| compound | symmetry | theory | shear elastic modulus [GPa] | Young's modulus (Y) [GPa] | lab value |
|---|---|---|---|---|---|
| Sc6SbS5 | C2/m, #12 | r2SCAN+rVV10 | 57 | 143 | - |
| In31OsTe16S32 | Cm | r2SCAN+rVV10 | 13 | 32 | - |
| high-temperature LaIr2Si2 | - | r2SCAN | 70 | 186 | - |
| Lu17PtAl6O36 | P1, #1 | r2SCAN | 77 | 202 | - |
| Mg2CdTeSe2 | Cmc21, #36 | r2SCAN+rVV10 | 15 | 40 | - |
| Bi4Cu4Se9 | Pnma, #62 | r2SCAN+rVV10 | 19 | 52 | - |
| Gd3Si2O8Br | Ima2 | r2SCAN | 53 | 137 | - |
| M-fergusonite ErNbO4 | - | r2SCAN | 66 | 175 | - |
| Pd5PbP | P4/mmm, #123 | r2SCAN | 38 | 106 | - |
| Co5Al | P-62m | r2SCAN | 79 | 209 | - |
| HgS2O7 | P-1 | r2SCAN | 8 | 20 | - |
| ScInS3 | P-1, #2 | r2SCAN+rVV10 | 18 | 46 | - |
| TmVO4 | I41/amd, #141 | r2SCAN | 59 | 156 | - |
| TmCoSi2 | Cmcm, #63 | r2SCAN | 64 | 167 | - |
| columbite-type NiV2O6 | Pbcn, #60 | r2SCAN+U+rVV10 | 80 | 209 | - |
| SrY2Se3 | P-3m1 | r2SCAN | 33 | 84 | - |
| FePt | R-3m, #166 | r2SCAN | 83 | 222 | FePt (P4/mmm): shear modulus 90.5 GPa (293 K, electromagnetic acoustic resonance), Young's modulus 237.2 GPa (293 K, electromagnetic acoustic resonance) |
| CuGeAsTe | Pca21, #29 | r2SCAN+rVV10 | 31 | 81 | - |
| Pr3RuSi3 | C2/m, #12 | r2SCAN | 51 | 125 | - |
| MnSnI4 | C2/m, #12 | r2SCAN+U | 6 | 15 | - |
| CuGeAsS | Pmn21, #31 | r2SCAN+rVV10 | 40 | 102 | - |
| TiRu3Si2 | P4/mmm | r2SCAN | 116 | 304 | - |
| HfNbN2 | P4/mmm, #123 | r2SCAN | 151 | 389 | - |
| rock-salt GaN | - | r2SCAN | 163 | 400 | GaN (P63mc): shear modulus 118 GPa, Young's modulus 295 GPa (nanoindentation) |
| CdTi3N2 | P63/mmc, #194 | r2SCAN | 107 | 264 | - |
| TbOs2 | P63/mmc | r2SCAN | 48 | 135 | - |
| SbB3O6 | C2, #5 | r2SCAN | 40 | 97 | - |
| VIn3Al8Sb12 | P1 | r2SCAN+rVV10 | 27 | 68 | - |
| RuB4 | Pmmn, #59 | r2SCAN+rVV10 | 210 | 505 | - |
| AgHg3Cl8 | P-1, #2 | r2SCAN+rVV10 | 8 | 21 | - |
| monoclinic Sr2ZnWO6 | - | r2SCAN+rVV10 | 61 | 163 | - |
| La2CuSi2 | C2/m, #12 | r2SCAN | 43 | 103 | - |